First-principles data

high-temperature clinoenstatite (magnesium metasilicate) by DD-RSH-CAM → computed bandgap difference (lowest direct − fundamental, DD-RSH-CAM) 0.15 eV
CuMg2GaS4 in I-4 by DFT (r2SCAN) → formation energy per atom -1.17 eV per atom
Zr₄SiC₃ in P6₃/mmc, point defect Oᵢ by DFT-LDA → binding energy of a single interstitial O atom 3.76 eV, ΔV on adding one O atom 6.8 Å3, change in the cell's net magnetic moment due to a single oxygen interstitial 0.00 μB
Ba₃Sr₄O₇ in Immm by hybrid DFT (HSE06) → computed min. direct gap 3.85 eV, computed Eg (with SOC) 3.75 eV
Ba₃SnO₄ in Pmn2₁, point defect Cs_Ba by the study of a defect (r²SCAN, against HSE06's band edges, with one trapped carrier's self-interaction removed) → E_f(defect) at EF = (EV + EC)/2 for the most favorable chemical potentials 0.31 eV
ordered AlSb₀.₂₅P₀.₇₅ in Amm2, (111)-oriented surface by r²SCAN+rVV10 → surface energy per unit area 1.12 J m-2
Sr2ZnS3 in Pnma by DFT (r2SCAN) → mass per unit volume 3.94 g cm⁻³, energy above the lowest-energy combination of other phases 36 meV per atom, cohesion energy 4.25 eV per atom
Hg2CdSeS2 in Cmc21 by DFT (r2SCAN) → net magnetization 0.00 μB per atom
Ce₂FeO₅ in Pnma by DFT (r2SCAN) → V/N 14.3 Å³ per atom
Ag₂Ga₂Te₃S in C2 by DD-RSH-CAM with spin-orbit coupling → computed bandgap difference (lowest direct − fundamental, DD-RSH-CAM) 0.00 eV
V₂O₃ (divanadium trioxide) in Ibca, (111)-oriented surface, on: cation by r²SCAN+U → ΔE_ads(CO) at a metal/metalloid cation site -0.73 eV
KSnAs in P63mc by hybrid DFT (HSE06) → computed energy band gap 0.81 eV; vs expt.: optical gap = 0.65 eV (from a Tauc plot for an indirect gap, at an unstated temperature, by diffuse reflectance)
Nb₆Mo₅Os in Immm by DFT (r2SCAN) → shear modulus μ 98 GPa, Young's modulus (Y) 259 GPa
NiCuAl in Cmcm by DFT (r2SCAN) → net magnetization 0.00 μB per atom
PuNi₂Ga in P6₃/mmc by DFT (r2SCAN) → formation energy per atom -0.40 eV per atom
Y8Sc7InO24 in P-1 by r²SCAN0 → computed energy band gap 7.60 eV